Computed values

When an N atom (bonded to 2 C and Hf; one of 2 alike) of intact adsorbed HfCp(NMe2)3 on clean NiAl(110) (1.08 nm⁻² coverage) is calculated with PBEsol ΔSCF on r²SCAN+rVV10 geometries (remark: not checked against measurements; the hole is probably overscreened in this small cell; a charge-transfer final state, so the main line may lie higher), the N 1s binding energy shift with respect to N bound to 2 C and one Hf in gaseous CpHf(NMe2)3 after addition of the adsorbate-free surface's work function is 1.08 eV.

When the elementary step Al(N(CH₃)₂)Br₂* → AlBr₂* + N(CH₃)₂* over γ-TiAl(110) with Al termination is calculated with RPBE//rev-vdW-DF2, the reaction barrier measured from the adsorbed reactant is 0.79 eV and the E_a,app (from the gas-phase reactant) is -0.56 eV.

We ran ωB97M-V/SMD//B3LYP-D4 on the fourth transition state in the aqueous cleavage of the Si-O bond of Si(CH2Cl)(OH)2-OSiH3 (a cluster model of a low-k film or a silane's monolayer) by HF with H3O⁺ (3 further explicit waters, etchant at 1 mol/L, its parts already together, associative path; at this point: Si-O breaks) (remark: the vibrations don't confirm a saddle) and found that its WBI of the Si–O bond to the leaving group is 0.11, its IAO charge on the central Si atom is 1.89 e and its leaving O atom charge (IAO) is -0.89 e.

When an In atom (bonded to 5 O at 2.05 to 2.27 Å) in amorphous In-Ga-Zn-O (In:Ga:Zn = 4:1:1) (defect-free, melt-quenched sample 3) is calculated with HSE06 on r²SCAN geometries (remark: such values missed their lab check, which had only other elements; a learned potential made the glass), the quadrupole coupling constant C_Q of ¹¹⁵In is -123 MHz.

When Au in an interstitial position (Auᵢ) in quartz (SiO₂) (space group No. 154) (M_tot = 1 μ_B at q = 0, M_tot = 0 μ_B at q = -1, metastable state at q = 0) is calculated with HSE06 + one-dimensional multiphonon theory (remark: one charge is never the lowest (negative U); from an extrapolated curve; other routes probably dominate; depends on where the coupling is taken; such values missed their lab check badly, and real capture can be far faster), the direct multiphonon hole capture cross-section at 300 K, charge state -1 is 7.9e-22 cm², the direct multiphonon hole capture cross-section at 150 K, charge state -1 is 3.5e-22 cm², the direct multiphonon hole capture cross-section at 450 K, charge state -1 is 2.9e-21 cm², the nonradiative hole capture coefficient at 300 K, direct multiphonon emission, for a centre initially in charge state -1 is 4.5e-15 cm³/s and the thermal activation energy of σ_p near 300 K, hole capture by the defect in charge state -1 is 0.06 eV.

When cyclo[CH(CH2CH3)CH2CH2CH2CH2] adsorbed on Rh(211) is calculated with rev-vdW-DF2, the longest carbon-carbon bond length in the adsorbate is 1.55 angstrom.

When the Ga–H complex (Ga(In)–Hᵢ) in cubic In₂O₃ (charge +1, C1 symmetry, local vibrational mode: the 3rd highest of 4, a bend or wag of H across its bond to O) is calculated with RPBE at r²SCAN's lattice, the harmonic vibrational wavenumber is 898 cm⁻¹.

When inward diffusion of F at the Si-terminated C54-TiSi2(111) surface (axes a < b < c, the most weakly bound atom of an adsorbed layer of 4.4 F atoms/nm² (3 per cell), with the others left on the surface, from its most stable site on the surface to that up to 2.15 Å deep) is calculated with RPBE + harmonic transition-state theory on rescaled rev-vdW-DF2 geometries and vibrations (remark: not checked against measurements; the clean surface is partly reconstructed; metastable, as a structure with another adatom moved lies lower; a lower route may have been missed; the saddle leads to a state with another adatom moved), the log10 of the rate coefficient in 1/s at 200 °C is -22.2, the log10 of the rate coefficient in 1/s at 300 °C is -16.3 and the log10 of the rate coefficient in 1/s at 400 °C is -12.1.

When MeSO3H adsorbed on bare RuO2(110) (coverage 0.85 per nm², reacted: split into CH3SO3 (on Ru) and H (on O), 1 O-H bond opened) is calculated with vdW-DF2, the shortest H_ads–O_surf bond distance is 0.98 angstrom.

When V_O near the a-SiO₂/a-InGaZnO₄ interface (2.2 Å into the amorphous InGaZnO4 from interface 1, total charge +1, reaction: H in the O vacancy → the vacancy + H on a nearby anion) is calculated with HSE06 + transition-state theory with a kT/h prefactor (remark: one path at one site in one model; an end point may not be fully relaxed; may include a change elsewhere in the stack; not checked against measurements), the log10 of the ZPE-corrected forward rate constant in s⁻¹ at 125 °C is -5.2 and the log10 of the ZPE-corrected forward rate constant in s⁻¹ at 400 °C is 2.4.

When the (111) intrinsic stacking fault in BN (space group No. 216) (free-electron density of 2×10²⁰ /cm³) is calculated with LDA on r²SCAN geometries (remark: not checked against measurements), the fault energy per unit area is 200 mJ/m².

When interstitial H next to interstitial N in monoclinic HfO2 (space group P21/c) (charge +2, atom: O with 1 N at 1.44 Å and 3 Hf at 2.21 to 2.39 Å, 1.4 Å from the defect) is calculated with r2SCAN, the net Bader charge on O in the ground state is -0.89 e and the Bader charge difference Δq of O (defective minus pristine crystal) is 0.40 e.

We ran PBEsol on HSE06 geometries on Zn on Si's site next to interstitial H in diamond cubic Si (space group Fd-3m) (charge 0, spin 1/2, about C1 symmetry, nucleus: Si with 3 Si at 2.32 to 2.36 Å and 1 Zn at 2.37 Å, 4.0 Å from the atom with the most spin) (remark: probably depends on the cell's size; the isotropic part lacks core polarization) and found that its isotropic HFCC of ²⁹Si is -22.3 MHz and its ²⁹Si dipolar hyperfine coupling T (A∥ = a_iso + 2T) is -11.0 MHz.

When tetrakis(dimethylamido)titanium adsorbed on a full inhibitor layer of bis(dimethylamino)dimethylsilane (bound by SiMe2(NMe2)2 → SiC6H17N2* + ½ H2; 1.9 per nm²), less one molecule per cell, on bare Ru(0001) surface (1.57 nm² surface unit cell, gas-phase pressure of 10 Pa) is calculated with transition-state theory on optB88-vdW//r²SCAN+rVV10 (remark: not checked against measurements; it binds more strongly between the inhibitors; rates may be too high at low temperature; with estimated vibrations), the log10 θ_eq of the intact molecule at 250 °C, neglecting reactions is -3.0.

When a surface Co atom (bonded to 7 Si, and to Cl of the adsorbate; 0.5 Å below the adsorbate-free surface's top heavy atom) beside reacted GeCl4 (split into Cl3Ge (on Co and Si) and Cl (on Co and Si)) on CoSi₂(111) (bare, Si-Co-Si termination) (0.91 nm⁻² coverage) is calculated with r²SCAN+rVV10 (remark: other products may be lower), the minimum Co–Si bond length is 2.25 angstrom, the d_max(Co–Si) is 2.39 angstrom and the distance from surface Co to the bonded Cl atom of the adsorbate is 2.40 angstrom.

We ran RPBE ΔSCF on r²SCAN+rVV10 geometries on a surface Ti atom (bonded to 5 N, and to Cl of the adsorbate; level with the adsorbate-free surface's top heavy atom) beside the adsorbed product of the step SiMe3Cl → SiMe3* + Cl* on clean TiN(100) (0.86 nm⁻² coverage) (remark: its lab check passed, but had no case like this; the product may have lower forms) and found that its ΔE_B(Ti 2p3/2) relative to the substrate line is 0.36 eV.

When gaseous Ta(NEt)Br3 (name: tribromo(ethylimido)tantalum) is calculated with ωB97X-D3(BJ), the R_Ta–N is 1.734 angstrom, the centre-to-ligand Ta–Br distance is 2.436 angstrom, the θ(Br–Ta–Br) is 112 ° and the angle Br-Ta-N is 107 °.

When the reaction O-H* + Ru(dmpd)2 → O-Ru(dmpd)* + Hdmpd (Ru(dmpd)2 = bis(2,4-dimethylpentadienyl)ruthenium) on β-Si₃N₄(0001) with surface group densities of 6.0 nm⁻² (OH) and 6.0 nm⁻² (NH) (simulation cell cross-section 1.50 nm²) is calculated with HSE06-D3(BJ)//r²SCAN+rVV10 (remark: not checked against measurements; the slab has a lower form), the ΔE, separated reactants → adsorbed products is -0.28 eV, the reaction energy from the separated reactants to the separated products is 0.84 eV, the annealed-surface reaction energy, separated reactants to separated products is 0.71 eV and the energy cost of desorbing the volatile by-product is 1.12 eV.

When Ga-site Ni (Ni(Ga)) in hexagonal GaN (charge -1, spin 1, about C1 symmetry, nucleus: Ni with 4 N at 2.01 to 2.03 Å, part of the defect and with the most spin) is calculated with DD-PBE0 on HSE06 geometries (remark: not checked against measurements), the nuclear quadrupole coupling constant e²qQ/h of ⁶¹Ni is -36.0 MHz.

When B on Mg's site in rutile MgF2 (space group P42/mnm) is calculated with r²SCAN with HSE06 band edges (remark: this method missed its lab check on levels), the zero-phonon transition energy for hole capture by the q = 0 defect is 7.29 eV, the Franck-Condon shift d_FC for capture of a hole by a center of charge 0 is 3.37 eV, the avg. phonon energy (h⁺ capture at q = 0) is 59 meV, the lower bound on the Huang–Rhys factor S for hole capture in charge state 0 is 56.9, the ΔE_b (classical, nonradiative hole capture, q = 0) is 1.14 eV and the luminescence band width at 300 K for capture of a hole by the defect with charge 0 is 1.16 eV.

We ran LDA on anatase TiO2 with 1 Al for Ti and 1 interstitial Li in 16 formula units (lowest arrangement found, stress-free) (remark: the same calculation in r2SCAN+rVV10 missed its lab check; the rutile cell can't hold a distortion that may lower it; these methods wrongly put other TiO2 phases below rutile) and found that its energy difference ΔE relative to the rutile structure is -41.4 meV per formula unit.

When the reaction SiH3(NiPr2) → C6H16NSi* + H* (by C-H scission; SiH3(NiPr2) = (diisopropylamino)silane) at a full inhibitor layer of butanethiol (bound by BuSH → C4H9S* + ½ H2; 6.1 per nm²), less one molecule per cell, on bare Cu(111) surface (simulation cell cross-section 1.48 nm²) is calculated with r²SCAN+rVV10, the interatomic distance between the reacting carbon and hydrogen atoms at the transition state is 1.95 angstrom, the interatomic distance between the reacting hydrogen and copper atoms at the transition state is 1.75 angstrom and the interatomic distance between the reacting carbon and copper atoms at the transition state is 3.48 angstrom.

When gaseous Hf(vinyl)(OMe)3 (name: trimethoxo(vinyl)hafnium) is calculated with B2GP-PLYP-D3(BJ)//ωB97X-D3(BJ) (remark: not checked against measurements), the VIE is 9.20 eV and the adiabatic ionization energy is 8.13 eV.

We ran ωB97M-V//ωB97X-D3(BJ) on the gas-phase dissociative ionization e⁻ + Cr(acac)3 → Cr(acac)2⁺ + acac + 2 e⁻ (acac: acetylacetonato) (remark: not checked against measurements) and found that its 0 K thermochemical threshold energy is 9.84 eV.

When an isolated pair of neutral S and Tl atoms (lowest electronic state found, head-on collision, by centre-of-mass energy) is calculated with scalar-relativistic r²SCAN (remark: not checked against measurements; lacks spin-orbit coupling, which matters here), the apsis of the collision at 1 eV is 1.809 angstrom, the apsis of the collision at 3 eV is 1.733 angstrom, the apsis of the collision at 10 eV is 1.576 angstrom, the apsis of the collision at 30 eV is 1.362 angstrom and the apsis of the collision at 100 eV is 1.087 angstrom.

When the step H₂(ad) + Cl(ad) → HCl(ad) + H(ad) on the Si termination of IrSi(011) (axis convention b < a < c) is calculated with RPBE//rev-vdW-DF2, the E_act vs. separately adsorbed reactants is 1.05 eV.

We ran BEEF-vdW on rescaled rev-vdW-DF2 geometries on Cl in place of one Ni atom 3.8 Å below the Ni-terminated δ-Ni2Si(100) surface (axes b < a < c, Cl relaxes off the site) (remark: the same calculation in rev-vdW-DF2 missed its lab check on pure metals; the clean slab may be magnetic) and found that its E_sub (Cl from HCl(g) − ½ H₂(g), Ni to FM bulk Ni) is 4.51 eV.

When the reaction SiI* → I* + Si* on Si-terminated TaSi2(10-12) is calculated with rev-vdW-DF2 (remark: not checked against measurements; the surface itself rearranges), the ΔE_rxn (species adsorbed separately) is -0.30 eV.

We ran r2SCAN on MoP₂ (space group No. 36) (lattice constants a < c < b) and found that its unit cell dimension a is 3.162 angstrom, its b lattice parameter is 11.199 angstrom and its unit-cell edge length c is 5.000 angstrom. When it is measured, a = 3.13, b = 11.12 Å (single crystal, single-crystal X-ray diffraction, on the paper's own axes).

When the clean Ir(111) surface after uptake of 11.8 Br atoms/nm² (0.76 nm^2 surface supercell) is calculated with r²SCAN+rVV10 (remark: a rebuilt layer, which a real surface needn't reach; from a provisional projection), the bond-averaged Br-Ir ICOHP for added Br atoms with Ir coordination number 2 is -2.16 eV and the mean bromine–iridium bond order (ICOBI) for added bromine bound to 2 Ir is 0.36.

We ran r²SCAN ΔSCF on r²SCAN+rVV10 geometries on a C atom (in C5H7O2; bonded to O and 2 C; one of 2 alike) of reacted acetylacetone (enol) (split into C5H7O2 (on Zr) and H (on O)) on hydroxyl-covered monoclinic ZrO₂(-111) with a bridging OH density of 4.5 × 10¹⁴ cm⁻² (0.75 nm⁻² coverage) (remark: not checked against measurements; other products may be lower) and found that its initial-state part of the C 1s shift (relative to C bonded to O and 2 C in gaseous Hacac, 1.25, 1.43 and 1.50 Å from its heavy neighbours) is 0.38 eV.

When Al_S in free-standing monolayer 2H-MoS₂ is calculated with rev-vdW-DF2 (remark: such values missed their lab check), the (-1/-2) thermodynamic transition level above the valence band edge is 2.37 eV, the (-1/-2) thermodynamic transition level below the conduction band edge is -0.64 eV and the ε(-1/-2) − E_vac is -3.79 eV.